NaScO2 (space group I41/amd, no. 141), at 4.5 GPa by DFT (PBEsol) (remark: doubtful) -> static permittivity 28.5
scandium oxide (Sc2O3) (space group P6/mmm, no. 191) by DFT (PBE) -> static permittivity 14.7; vs measured: Sc2O3 (Ia-3): static permittivity 14
rocksalt silver chloride, under biaxial strain of -3% in the (111) plane by DFT (PBE) -> static permittivity 14.4; vs measured: unstrained AgCl (Fm-3m): static permittivity 11.15 (295 K)
BaMg2P2 (space group P-3m1, no. 164), under biaxial strain of +0.75% in the (0001) plane by DFT (PBEsol) -> static permittivity 16.0